Computed values

At the AM05 level, rhombohedral MgCN$_{2}$ (magnesium cyanamide) (R$\bar{3}$m, #166) (at 4 GPa) shows a calculated VBM–CBM gap of 3.68 eV.
According to r2SCAN+SOC, monoclinic HfNb$_{2}$MoC$_{4}$ (P2/m, #10) has an average volume per atom of 11.3 Å³ per atom.
At the PET-OMat-S+D3(BJ) (machine-learned potential) level, rutile GeO2 (P42/mnm) (+2.25% shear strain between [001] and [110]) (remark: without LO-TO splitting) shows a highest phonon wavenumber at q = 0 (without LO–TO splitting) of 802 cm^-1. In the lab, unstrained GeO2 (rutile, P42/mnm) shows a highest zone-centre phonon of 870 cm⁻¹ (B2g Raman).
At the DFT-LDA level, CdI2-type tin(IV) selenide (+1.5% uniaxial deformation along [11$\bar{2}$0]) shows an average volume per atom of 24.8 Å³ per atom. Measurements on unstrained SnSe2 (P-3m1) find a volume of 25.64 Å³/atom (diffraction).
At the r2SCAN meta-GGA level, Ga2AlP2As (I-4m2) shows a m$_{h}$* (harmonic average over directions) of 0.249 mₑ.
At the r2SCAN meta-GGA level, monoclinic Sc$_{2}$Ti$_{2}$O$_{7}$ (C2/m, #12) shows an elastic Debye temperature θ$_{D}$ of 552.7 K.
According to B3LYP, wulfenite (lead(II) molybdate) (I4$_{1}$/a, #88) has a calculated direct band gap of 4.546 eV.
According to PET-OMat-S (machine-learned potential), hexagonal Mg$_{6}$CuGa$_{2}$ (P$\bar{6}$2m, #189) has an elastic tensor component C$_{44}$ of 24.02 GPa, a ν (Hill average) of 0.272, an aggregate compressional wave velocity V$_{P}$ of 5.063 km/s, a transverse acoustic velocity v$_{T}$ in polycrystalline form of 2.835 km/s and an elastic Debye temperature θ$_{D}$ of 349.7 K.
At the SevenNet-0 (machine-learned potential) level, tetragonal CaZnSi$_{2}$N$_{4}$ (I$\bar{4}$, #82) shows a min. optical phonon freq. at Γ (imag. as negative) of 153.9 cm^-1.
According to GFN1-xTB (tight binding), trigonal GaAl$_{5}$NAs$_{5}$ (P3m1, #156) has an average volume per atom of 20.3 Å³ per atom.
At the DFT-LDA level, trigonal CV$_{2}$ (P$\bar{3}$m1, #164) (remark: doubtful: it includes the strain energy of another functional's geometry) shows an E$_{form}$ of -0.51 eV atom⁻¹. As measured, CV2 (phase not stated) has a formation enthalpy of -147.28 kJ/mol (298 K).
At the DFT (PBEsol) level, tetragonal CaHfP (P4/nmm, #129) shows an elastic tensor component C$_{33}$ of 130.8 GPa, an elastic tensor component C$_{44}$ of 49.48 GPa, a ħω_p (directional average) of 3.171 eV, a Drude plasma frequency for light polarized in the basal plane of 3.804 eV, a c-axis Drude plasma frequency of 1.109 eV and a direction-averaged resistivity scaling figure of merit (ρ$_{0λ}$) of 25.19 10⁻¹⁶ Ω m².
At the HSE06 hybrid DFT level, ScInOSe2 (P4/nmm) shows an elastic Debye temperature θ$_{D}$ of 238.8 K.
According to DFT (PBEsol), trigonal Mg$_{3}$Mn$_{2}$HgTe$_{6}$ (P3m1, #156) (remark: not the ground state; doubtful: the gap is so narrow that the bands may be inverted) has a m$_{h}$* (harmonic average over directions) of 0.306 mₑ.
At the rVV10 level, trigonal ZrSnS$_{2}$Se$_{2}$ (P$\bar{3}$m1, #164) shows a G$_{VRH}$ of 21.44 GPa, an E$_{Hill}$ of 53.83 GPa, an elastic tensor component C$_{11}$ of 108.8 GPa, an elastic tensor component C$_{12}$ of 29.37 GPa, an elastic tensor component C$_{13}$ of 14.80 GPa and an elastic tensor component C$_{33}$ of 39.28 GPa.
At the AM05 level, L21 TaNi$_{2}$Al (+1% (001) biaxial strain) shows a N(E) within ~0.2 eV of E$_{F}$ of 0.580 states/eV per atom, a Fermi velocity averaged over the Fermi surface of 3.534 10⁵ m/s, a strain energy E$_{s}$ of 1.314 meV/atom and an average in-plane stress (σ$_{xx}$ + σ$_{yy}$)/2 (tensile > 0) of 1.671 GPa.
According to MS0, Ti$_{2}$ZnN MAX phase (-1.2% uniaxial deformation along [1$\bar{1}$00]) has a N(E) within ~0.2 eV of E$_{F}$ of 0.502 states/eV per atom.
At the DD-r2SCANH level, monoclinic Tl$_{2}$ZrCl$_{4}$IBr (Cm, #8) (+4.5% biaxial (001) strain at constant perpendicular cell length) shows a calculated VBM–CBM gap of 4.67 eV.
At the PET-OMat-S (machine-learned potential) level, tetragonal Hf$_{3}$NbC$_{2}$N$_{2}$ (P4/mmm, #123) shows a compression modulus of 256 GPa.
According to AM05+SOC, cubic Mn$_{3}$PdC (Pm$\bar{3}$m, #221) (remark: not the ground state) has a N(E) within ~0.2 eV of E$_{F}$ of 0.677 states/eV per atom, a largest local spin magnetic moment μ$_{spin}$ of 2.909 μ_B and a largest magnitude of the atomic orbital moment μ$_{L}$ of 0.047 μ_B.
At the r2SCAN meta-GGA level, K2NiF4-type Sr$_{2}$MnO$_{4}$ (+1.2% (100) biaxial strain) (remark: not the ground state) shows a min. optical phonon freq. at Γ (imag. as negative) of 77.02 cm^-1.
According to MACE-MPA-0 (machine-learned potential), tetragonal Mg$_{6}$In$_{2}$C (P4/mmm, #123) has a compression modulus of 46 GPa.
At the PET-OMAD-S (machine-learned potential) level, L12 niobium trialuminide shows a min. optical phonon freq. at Γ (imag. as negative) of 207.1 cm^-1.
According to r2SCAN+rVV10, tetragonal Si$_{3}$Ge$_{2}$Sn (I$\bar{4}$m2, #119) has a m$_{e}$* of 0.28 mₑ.
At the DFT (PBEsol) level, Cd3Te2Cl2 (I213) shows a m$_{h}$* (harmonic average over directions) of 1.752 mₑ, a G$_{VRH}$ of 7.04 GPa, an E$_{Hill}$ of 18.30 GPa, an elastic tensor component C$_{11}$ of 22.76 GPa and an elastic tensor component C$_{12}$ of 11.50 GPa.
At the HSE06 hybrid DFT level, hexagonal Cd$_{2}$HgS$_{3}$ (P6$_{3}$mc, #186) shows a calculated direct band gap of 1.411 eV.
According to r2SCAN meta-GGA, RbSbTe2 (R-3m) has a m$_{e}$* of 0.16 mₑ.
According to DFT (PBEsol), NaNbO3 (R3m) has a calculated VBM–CBM gap of 2.30 eV. Experiment gives NaNbO3 (Pbcm) a band gap of 3.4 eV (approximate typical value).
At the r2SCAN+SOC level, CaBi (P63/mmc) (+1.6% biaxial strain in the (0001) plane) shows a N(E) within ~0.2 eV of E$_{F}$ of 0.318 states/eV per atom, a Fermi velocity averaged over the Fermi surface of 7.576 10⁵ m/s and an average in-plane stress (σ$_{xx}$ + σ$_{yy}$)/2 (tensile > 0) of 1.222 GPa.
At the r2SCAN meta-GGA level, orthorhombic Rb$_{2}$PdF$_{3}$I (Amm2, #38) shows a m$_{e}$* of 1.09 mₑ.
According to AM05, La3Ni2Au2 (C2/m) (remark: doubtful: it includes the strain energy of another functional's geometry) has an E$_{form}$ of -0.51 eV atom⁻¹.
At the GW (G0W0 from HSE06) level, cubic Rb$_{2}$BiIO$_{6}$ (Fm$\bar{3}$m, #225) (same cell size and shape as K$_{2}$BiIO$_{6}$) shows a calculated direct band gap of 3.995 eV.